Computed values

Calculations on Mo4IrRhNi2 (P4/mmm) with PBEsol yield an average volume per atom of 13.6 Å³ per atom.
With PBEsol, we obtain for Li2SnGeSe4 (Cm) an average volume per atom of 23.3 Å³ per atom.
Calculations on InGaAlN₃ (Pmm2) (Pmm2 chemical order, 20% hetero-pairs) with r²SCAN yield an average volume per atom of 12.3 Å³ per atom.
Calculations on Hf₄CoNi₃Ge₄ (I4̄2m) (-1% (001) biaxial strain) with PET-OMat-S (machine-learned potential) yield an average volume per atom of 15.5 Å³ per atom.
With PBEsol, we obtain for Ge₆Si₅C₃ (Cm) (at a pressure of 6 GPa) an average volume per atom of 15.8 Å³ per atom.
Calculations on C₆H₄F₈N₂O₆ (P1̄) with HSE06+D3 yield an average volume per atom of 10.8 Å³ per atom. In the lab, C6H4F8N2O6 (P-1) shows a volume of 11.69 Å³/atom (293 K, diffraction).
Calculations on C₆H₄ClNO (P2₁) (at a pressure of 1 GPa) with PET-OMat-S+D3(BJ) (machine-learned potential) (remark: doubtful: it relaxed to a cell whose proportions differ from the given one's by over 8%) yield an average volume per atom of 10.3 Å³ per atom.
With r²SCAN+rVV10, we obtain for C₅H₁₃N₃O₃ (P1̄) (+2% (001) biaxial strain) an average volume per atom of 8.8 Å³ per atom. Experimentally, unstrained C5H13N3O3 (P-1) has a volume of 9.02 Å³/atom (120 K, diffraction).
Calculations on TiVCr (Imma) with MACE-MPA-0 (machine-learned potential) yield an average volume per atom of 14.4 Å³ per atom.
With PET-MAD-S 1.6+D3(BJ) (machine-learned potential), we obtain for CH4 (I-43m) (at 1.5 GPa) an average volume per atom of 7.7 Å³ per atom.
Calculations on MnPd₄CuGa₂ (P4/mmm) with PBEsol yield an average volume per atom of 13.8 Å³ per atom.
With PBEsol, we obtain for In₂Ga₃P₄Sb (R3m) (uniaxial [112̄0] strain of -3%) an average volume per atom of 23.5 Å³ per atom.
Calculations on fluorite-type AuIn₂ (uniaxial [111] strain of -0.75%) with PBEsol yield an average volume per atom of 23.3 Å³ per atom. In experiments on unstrained AuIn2 (Fm-3m), the volume is 22.91 Å³/atom (diffraction).
With MS-PBEl, we obtain for Ta2V (I4/mmm) an average volume per atom of 16.3 Å³ per atom.
With WC, we obtain for NaLiHfF₆ (P312) an average volume per atom of 12.6 Å³ per atom.
Calculations on C₆H₁₂N₂PdS₄ (P1̄) (at a pressure of 1.5 GPa) with rVV10 yield an average volume per atom of 10.2 Å³ per atom.
With SCAN+rVV10, we obtain for LaAu₆Si₂ (P4/mmm) (remark: doubtful: it relaxed to a cell whose proportions differ from the given one's by over 8%) an average volume per atom of 18.2 Å³ per atom.
With MACE-MPA-0 (machine-learned potential), we obtain for RbCrVCl₆ (P3̄1c) (+1% (0001) biaxial strain) an average volume per atom of 29.6 Å³ per atom.
Calculations on Ni₂AuAgSb₄ (P2/m) with r²SCAN+rVV10 yield an average volume per atom of 20.1 Å³ per atom.
Calculations on AlB₂N₃ (P6₃mc) with MACE-MPA-0 (machine-learned potential) yield an average volume per atom of 7.5 Å³ per atom.
Calculations on PdPt₃Si₄ (Pm) with PBEsol yield an average volume per atom of 14.8 Å³ per atom.
With HSE12s, we obtain for W₂GaC (R3̄m) an average volume per atom of 13.1 Å³ per atom.
Calculations on Pb₃P₂Se₆ (P3̄) (uniaxial [11̄00] strain of +1%) with r²SCAN yield an average volume per atom of 28.9 Å³ per atom.
With PBEsol, we obtain for EuHCl (P4/nmm) an average volume per atom of 17.3 Å³ per atom.